Calculated properties

MnFe6Co (space group #139), point defect Ru_Fe (next to 8 Fe), sublattice concentration 1/24 by DFT-PBEsol → lattice constant a 5.589 Å, unit-cell parameter c 5.632 Å, avg. dopant–NN distance (8 neighbors) 2.463 Å, volume change per atom 1.215 %
chalcopyrite magnesium silicon arsenide, point defect Ga_Mg, sublattice concentration 1/16 by DFT (r2SCAN) → lattice constant a 5.906 Å, unit-cell parameter c 10.71 Å, avg. dopant–NN distance (4 neighbors) 2.549 Å, volume change per atom -0.191 %
YZrN2 (space group #123) by DFT (r2SCAN) → lattice constant a 3.344 Å, unit-cell parameter c 4.717 Å, density 6.553 g/cc, mean nearest-neighbour (NN) spacing 2.358 Å, minimum nearest-neighbour distance 2.358 Å
Nb2CoNi3 (space group #194), point defect Fe_Co, sublattice concentration 1/6 by DFT (r2SCAN) → lattice constant a 4.785 Å, unit-cell parameter c 7.824 Å, avg. dopant–NN distance (6 neighbors) 2.392 Å, volume change per atom 1.226 %
CdZnSeTe (space group #160), point defect P_Se, 14.3% P doping by DFT (r2SCAN) → lattice constant a 4.240 Å, unit-cell parameter c 21.73 Å, avg. dopant–NN distance (4 neighbors) 2.377 Å, volume change per atom -1.918 %
Ti3AlN2 MAX phase, point defect Mn_Ti (6-fold site), sublattice concentration 1/24 by DFT (r2SCAN) → lattice constant a 2.987 Å, unit-cell parameter c 18.47 Å, avg. dopant–NN distance (6 neighbors) 2.177 Å, volume change per atom 0.350 %
Cs4Al4AsTe7 (space group #1), mid pair by hybrid DFT (HSE06) → lattice constant a 10.60 Å, cell parameter along the b axis 10.59 Å, unit-cell parameter c 14.02 Å, minimum As–As separation 5.689 Å
RhCo4 (space group P-6m2) by DFT (r2SCAN) → lattice constant a 2.558 Å, unit-cell parameter c 20.31 Å
Ti5Ta (space group #189), point defect Hf_Ta, sublattice concentration 1/6 by DFT (r2SCAN) → lattice constant a 5.091 Å, unit-cell parameter c 4.703 Å, avg. dopant–NN distance (12 neighbors) 2.951 Å, volume change per atom 0.621 %
powellite (calcium molybdenum oxide), point defect Hf_Ca, sublattice concentration 1/4 by DFT (r2SCAN) → lattice constant a 5.133 Å, unit-cell parameter c 11.10 Å, avg. dopant–NN distance (8 neighbors) 2.216 Å, volume change per atom -5.938 %
chalcopyrite AISe (space group #122), point defect Co_In, sublattice concentration 1/8 by DFT (r2SCAN) → lattice constant a 6.083 Å, unit-cell parameter c 11.83 Å, avg. dopant–NN distance (4 neighbors) 2.389 Å, volume change per atom -2.492 %
MoSTe (space group Pnma), Se substituting for S, 1 in 8 by r²SCAN+D3(BJ) → lattice constant a 13.92 Å, cell parameter along the b axis 3.349 Å, unit-cell parameter c 5.750 Å, avg. dopant–NN distance (3 neighbors) 2.522 Å, volume change per atom 0.778 %
Ba3Pt7B2 (space group #12), point defect Ga_B, sublattice concentration 1/6 by DFT (r2SCAN) → lattice constant a 9.919 Å, cell parameter along the b axis 5.733 Å, unit-cell parameter c 8.652 Å, avg. dopant–NN distance (6 neighbors) 2.448 Å, volume change per atom 2.182 %
MnSn2O2Cl2, point defect Te_Cl in a sheet, sublattice concentration 1/10 by DFT (r2SCAN) (remark: not the ground state) → lattice constant a 3.620 Å, cell parameter along the b axis 11.98 Å, thickness between the outermost atoms 3.918 Å, avg. dopant–NN distance (2 neighbors) 2.783 Å, areal strain based on area per atom -0.452 %
beta-mercury(II) sulfide, point defect Cl_S, 6.25% Cl doping by DFT (r2SCAN) → lattice constant a 5.966 Å, avg. dopant–NN distance (4 neighbors) 2.904 Å, volume change per atom 1.912 %
Nb3In (space group #223), vanadium replacing Nb, sublattice concentration 1/24 by DFT (r2SCAN) → lattice constant a 5.293 Å, avg. dopant–NN distance (14 neighbors) 3.056 Å, volume change per atom -0.737 %
Mo2V2S3Te5 (space group #156) by rVV10 → lattice constant a 3.462 Å, unit-cell parameter c 26.69 Å
Ta2Mo (space group #12) by DFT (r2SCAN) → lattice constant a 9.842 Å, cell parameter along the b axis 4.530 Å, unit-cell parameter c 5.612 Å
Mn3Si (space group Fm-3m), Ni substituting for Si, 1 in 8 by DFT (r2SCAN) (remark: doubtful: the cells may be in different spin or electronic states, so their differences needn't come from the stated change) → lattice constant a 5.802 Å, avg. dopant–NN distance (8 neighbors) 2.494 Å, volume change per atom 13.05 %
SrAu6Ge (space group #166) by DFT (r2SCAN) → lattice constant a 6.880 Å, unit-cell parameter c 12.92 Å, density 12.62 g/cc, mean nearest-neighbour (NN) spacing 2.640 Å, minimum nearest-neighbour distance 2.537 Å
BaSr5O6 (space group #12) by hybrid DFT (HSE06) → lattice constant a 6.405 Å, cell parameter along the b axis 11.10 Å, unit-cell parameter c 6.399 Å, density 5.201 g/cc, mean nearest-neighbour (NN) spacing 2.557 Å, β (conventional cell) 109.5 °
Ti3Cu2In3 (space group #189) by DFT (r2SCAN) → lattice constant a 7.168 Å, unit-cell parameter c 3.101 Å, density 7.403 g/cc, mean nearest-neighbour (NN) spacing 2.704 Å, mean interatomic distance between indium and its 12 nearest neighbouring atoms 2.968 Å
Cr4Al13Si4 (space group I-4m2), As substituting for Si, 1 in 8 by DFT-PBEsol → lattice constant a 7.664 Å, unit-cell parameter c 10.83 Å, avg. dopant–NN distance (4 neighbors) 2.400 Å, volume change per atom 0.349 %
Cu2ZnSiS2Se2 (space group Fmm2) by DFT (r2SCAN) → lattice constant a 7.535 Å, cell parameter along the b axis 7.655 Å, unit-cell parameter c 10.79 Å
PdGeS3, 2D form by DFT-PBEsol (remark: doubtful: this method may have relaxed the cell to another structure than the given one) → lattice constant a 3.449 Å, cell parameter along the b axis 5.975 Å, thickness between the outermost atoms 10.61 Å
La5Ir2Sn (space group Fmmm), Al substituting for Sn, 1 in 4 by DFT (r2SCAN) → lattice constant a 11.49 Å, cell parameter along the b axis 11.47 Å, unit-cell parameter c 14.15 Å, avg. dopant–NN distance (10 neighbors) 3.467 Å, volume change per atom -0.457 %
NaLi2CrO4 (space group I-42m) by DFT (r2SCAN) → lattice constant a 4.937 Å, unit-cell parameter c 7.356 Å
PtPb3Bi (space group #136), point defect Sn_Bi, sublattice concentration 1/8 by DFT (r2SCAN) → lattice constant a 11.52 Å, unit-cell parameter c 4.153 Å, avg. dopant–NN distance (2 neighbors) 2.742 Å, volume change per atom -0.629 %
Ag2CdSiSSe3 (space group Cm) by DFT (r2SCAN) → lattice constant a 8.094 Å, cell parameter along the b axis 8.196 Å, unit-cell parameter c 7.186 Å
Mg12RhIn3 (space group #123), point defect Al_In (site 2 of 2), 16.7% Al doping by DFT (r2SCAN) → lattice constant a 4.403 Å, unit-cell parameter c 17.12 Å, avg. dopant–NN distance (12 neighbors) 3.105 Å, volume change per atom -0.974 %
Hf5Sn3 (space group #193) by DFT (r2SCAN) → lattice constant a 8.403 Å, unit-cell parameter c 5.712 Å [measured: a = 8.366, c = 5.708 Å (powder X-ray diffraction)]
RbNaMg2Bi2 (space group #99) by DFT (r2SCAN) → lattice constant a 4.816 Å, unit-cell parameter c 8.757 Å